Al4SnO8 (C2/m); HSE03; calculated largest gap near E_F: 5.122 eV; calculated energy gap between occupied and unoccupied states: 5.122 eV
alpha-AlNaO2, Pb(Al) defect, under +1.2% of biaxial strain in the (0001) plane (on the ordered crystal's own axes), 1 in 7; DFT (LDA); calculated largest gap near E_F: 2.174 eV; calculated energy gap between occupied and unoccupied states: 0.000 eV
ordered Ga0.5Al0.5N (Cm); DFT-HSE06; calculated largest gap near E_F: 4.022 eV; calculated energy gap between occupied and unoccupied states: 4.022 eV
lutetium yttrium oxide LuYO3 (P3m1), Ba(Lu) defect, under +1% of biaxial strain in the (0001) plane, 1 in 6; HSEsol; calculated largest gap near E_F: 5.404 eV; calculated energy gap between occupied and unoccupied states: 0.141 eV; net spin magnetization integrated over the cell: 0.967 Bohr magnetons; maximum site-projected spin moment: 0.164 Bohr magnetons
ZrGeO4 (I-4m2), Sc(Zr) defect, 1 in 5; DFT (LDA); calculated largest gap near E_F: 3.249 eV; calculated energy gap between occupied and unoccupied states: 0.000 eV
SiC (P6_3mc), Cu(i) (q = 0) defect, under +3.6% of biaxial strain in the (0001) plane, 32-atom cell; PBE+D3; calculated largest gap near E_F: 1.494 eV; calculated energy gap between occupied and unoccupied states: 0.000 eV [lab value: undoped SiC (4H, P63mc): band gap = 3.26 eV (300 K)]
ordered Ga0.5Al1.5O3 (R3), Zn(Ga) defect, 1 in 4; DFT-HSE06; calculated largest gap near E_F: 6.086 eV; calculated energy gap between occupied and unoccupied states: 0.000 eV; net spin magnetization integrated over the cell: 1 Bohr magnetons; maximum site-projected spin moment: 0.109 Bohr magnetons [lab value: Ga0.5Al1.5O3 (alloy, R-3c): band gap = 7.88 eV (film, XPS energy-loss onset)]
FeSi-type RuSi (P2_13), Fe(Ru) defect, 1 in 32; HSEsol (remark: doubtful: the step to a band edge, which was taken from another method's bands, may not hold here); calculated largest gap near E_F: 0.920 eV; calculated energy gap between occupied and unoccupied states: 0.920 eV [lab value: undoped RuSi (P213): band gap = 0.31 eV (activated resistivity)]